WNI, sheet
functional: MS2
calculated energy band gap: 0.00 eV

PbSnSSe (Pmm2, orthorhombic)
functional: r²SCAN
remark: without LO-TO splitting
highest phonon wavenumber at q = 0 (without LO–TO splitting): 175 1/cm

Ga2PAs (P-4m2, tetragonal), +0.5% (100) biaxial strain
functional: r²SCAN
static k value: 12.5

Sc5GaN6 (P-3m1, trigonal)
functional: GGA-PBEsol
remark: without LO-TO splitting
highest phonon wavenumber at q = 0 (without LO–TO splitting): 658 1/cm

PbGeHf2O6 (P4/mmm)
functional: SevenNet-l3i5 (machine-learned potential)
lowest zone-centre optic mode frequency (negative when imaginary): -213.6 1/cm

InGaNSb (R3m, rhombohedral), uniaxially strained by -1.6% along [0001]
functional: GGA-PBEsol
remark: doubtful
average electron speed at the Fermi level: 4.116 10⁵ m/s
E(ε) − E(0): 1.600 meV per atom

Nd2MnO4 (Fmmm, orthorhombic), keeping the Nd2CoO4 lattice
functional: GGA-PBEsol
calculated energy band gap: 0.00 eV

Mn2SeTe (P4/mmm)
functional: MACE-MPA-0 (machine-learned potential)
remark: not the ground state
bulk elastic modulus: 48 GPa

alpha-GeTe, under biaxial strain of +2% in the (0001) plane, other dimensions fixed
functional: r²SCAN
calculated lowest direct band-gap energy E_dir: 0.576 eV

PbSi5C2Ge4 (Cm, monoclinic)
functional: PET-OMat-S (machine-learned potential)
remark: without LO-TO splitting
highest phonon wavenumber at q = 0 (without LO–TO splitting): 727 1/cm

B1 ScN
functional: GGA-PBE
longitudinal wave speed cL in a polycrystal: 9.771 km/s
polycrystalline shear wave velocity: 6.051 km/s
elastic Debye temperature θD: 880.8 K
observed: Debye temperature = 721 K

α-Li2O, -1% (111) biaxial strain
functional: PBE+D3(BJ)
remark: without LO-TO splitting
highest phonon wavenumber at q = 0 (without LO–TO splitting): 570 1/cm
observed: unstrained Li2O (antifluorite, Fm-3m): highest zone-centre phonon = 520 cm⁻¹ (powder, Raman spectroscopy)